Calculated properties

Compound	Space group	Case	Theory	Remark	Formation energy [eV per atom]	measured
calcium boride (CaB<sub>6</sub>)	Pm-3m	-	r²SCAN0	-	-0.5	formation enthalpy = -28.6 kcal/mol (298 K)
MnP-type platinum monogermanide	Pnma	-	PBEsol	-	-0.5	formation enthalpy = -90.79 kJ/mol (direct synthesis calorimetry)
corundum-type Mg<sub>4</sub>Ta<sub>2</sub>O<sub>9</sub>	-	-	PBE0	-	-3.0	-
thorium oxide sulfide (ThOS)	P4/nmm	-	vdW-DF3-opt2	-	-3.2	-
UB2	P6/mmm	-	HSE06	-	-0.7	formation enthalpy = -164.4 kJ/mol (298.15 K, fluorine combustion calorimetry)
IrGe	Pnma	-	r²SCAN+D3	-	-0.3	formation enthalpy = -66.2 kJ/mol (by direct synthesis calorimetry)
KSb<sub>5</sub>S<sub>8</sub>	Pc	-	PBE+D3	-	-0.5	-
Zn3As2	P42/nmc	-	HSE06	-	-0.2	formation enthalpy = -136 kJ/mol
3R-zirconium(II) chloride	-	-	LAK	-	-2.0	ZrCl2 (phase not stated): formation enthalpy = -520 kJ/mol
modified-fluorite ruthenia	-	-	HSE06	-	-1.0	RuO2 (P42/mnm): formation enthalpy = -305.1 kJ/mol (298 K, Kubaschewski thermochemical tables)
ferruccite (sodium borofluoride)	Cmcm	-	BLYP	-	-3.0	formation enthalpy = -1844 kJ/mol
Cs<sub>3</sub>Cu<sub>2</sub>I<sub>5</sub>	Pnma	-	AM05	-	-1.0	-
Ta<sub>5</sub>Ge<sub>3</sub>	I4/mcm	-	r²SCAN	-	-0.4	-
PbCrO4	P21/c	-	vdW-DF2	-	-2.0	formation enthalpy = -899.6 kJ/mol, or -1.554 eV/atom (298 K)
sillenite-type Bi<sub>12</sub>TiO<sub>20</sub>	-	-	r²SCAN+rVV10	-	-1.5	-
B2 zirconium cobalt	-	using the r²SCAN-relaxed structure	RPA	from hcp Zr and ferromagnetic hcp Co	-0.2	formation enthalpy = -71.6 kJ/mol (298 K, direct synthesis calorimetry)